First-principles data

Hf₃Nb₃C₄ in P3m1 was studied in PBEsol, where its electronic DOS in a window of about ±0.2 eV centered on the Fermi energy equals 0.589 states/eV per atom. Within r2SCAN+rVV10, B2 CoFe in Pm-3m is found to have an electronic DOS in a window of about ±0.2 eV centered on the Fermi energy of 0.373 states/eV per atom, an average electron speed at the Fermi level of 6.277 10⁵ m/s, a spin polarization near E_F of -31.36 %, a modulus of rigidity (Hill average) of 116.0 GPa, a polycrystalline Young's modulus (Hill) of 292.3 GPa and a C11 of 309.2 GPa. Within PBEsol, OsO₃ in Pm3̄m is found to have an electronic DOS in a window of about ±0.2 eV centered on the Fermi energy of 0.388 states/eV per atom, an average electron speed at the Fermi level of 6.926 10⁵ m/s, a modulus of rigidity (Hill average) of 123.6 GPa, a polycrystalline Young's modulus (Hill) of 318.3 GPa, a C11 of 620.4 GPa and a C12 of 65.10 GPa. Within PBEsol, BAlAsSb in Pmm2 (+1.5% uniaxial strain along [010]) is found to have an electronic DOS in a window of about ±0.2 eV centered on the Fermi energy of 0.072 states/eV per atom, an E_strain of 1.908 meV/atom and a uniaxial stress σ (positive in tension) of 2.021 GPa. Within GFN1-xTB (tight binding), Ge₇C in P4̄3m (+3% (001) biaxial strain, out-of-plane dimension fixed) is found to have an electronic DOS in a window of about ±0.2 eV centered on the Fermi energy of 0.103 states/eV per atom, an E_strain of 21.24 meV/atom and an average in-plane stress (tensile positive) of 4.964 GPa. SnGe in I4̄m2 was studied in r²SCAN, where its electronic DOS in a window of about ±0.2 eV centered on the Fermi energy equals 0.074 states/eV per atom. Within PBE+D3, B2 MgAg in Pm-3m (at 12 GPa) is found to have an electronic DOS in a window of about ±0.2 eV centered on the Fermi energy of 0.254 states/eV per atom and an average electron speed at the Fermi level of 13.92 10⁵ m/s. NbAs in Fm-3m was studied in r2SCAN+rVV10, where its electronic DOS in a window of about ±0.2 eV centered on the Fermi energy equals 0.849 states/eV per atom and its average electron speed at the Fermi level equals 5.779 10⁵ m/s. Cu₂ZnPbS₄ in I4̄ was studied in WC (remark: doubtful), where its electronic DOS in a window of about ±0.2 eV centered on the Fermi energy equals 0.264 states/eV per atom. Within PBEsol, MoRe6Co in P-6m2 (+1% biaxial strain in the (11-20) plane) (remark: doubtful: the average over energy may be far from the value at the Fermi level itself, and can even change the other way) is found to have an electronic DOS in a window of about ±0.2 eV centered on the Fermi energy of 0.857 states/eV per atom. Within PBE, RuCo in Pm-3m is found to have an electronic DOS in a window of about ±0.2 eV centered on the Fermi energy of 1.754 states/eV per atom, an average electron speed at the Fermi level of 3.174 10⁵ m/s, a spin polarization near E_F of -46.31 % and a largest local spin magnetic moment μ_spin of 1.393 μB. Within PBE, RhCo₄Ni₂ in R3m (biaxially strained by -1.5% in the (0001) plane) is found to have an electronic DOS in a window of about ±0.2 eV centered on the Fermi energy of 1.228 states/eV per atom, a spin polarization near E_F of -59.78 %, a largest local spin magnetic moment μ_spin of 1.851 μB, an E_strain of 7.773 meV/atom and an average in-plane stress (tensile positive) of -7.566 GPa. Co₂Pd in P3̄m1 was studied in PBE, where its electronic DOS in a window of about ±0.2 eV centered on the Fermi energy equals 0.898 states/eV per atom, its average electron speed at the Fermi level equals 3.631 10⁵ m/s, its spin polarization near E_F equals -62.64 % and its largest local spin magnetic moment μ_spin equals 1.803 μB. BAs in P6₃/mmc was studied in revPBE, where its electronic DOS in a window of about ±0.2 eV centered on the Fermi energy equals 0.323 states/eV per atom and its average electron speed at the Fermi level equals 11.18 10⁵ m/s. Within PBEsol, Ni in Fm3̄m (biaxially strained by +1.5% in the (001) plane) is found to have an electronic DOS in a window of about ±0.2 eV centered on the Fermi energy of 1.732 states/eV per atom, an average electron speed at the Fermi level of 2.781 10⁵ m/s, a spin polarization near E_F of -79.58 % and a largest local spin magnetic moment μ_spin of 0.717 μB. When unstrained Ni (Fm-3m) is measured, the ordered moment is 0.62 μB (for Ni, neutron scattering). Within LDA, fcc In is found to have an electronic DOS in a window of about ±0.2 eV centered on the Fermi energy of 0.435 states/eV per atom, an average electron speed at the Fermi level of 14.90 10⁵ m/s, a C11 of 46.86 GPa, a C12 of 48.90 GPa and a C44 of 9.51 GPa.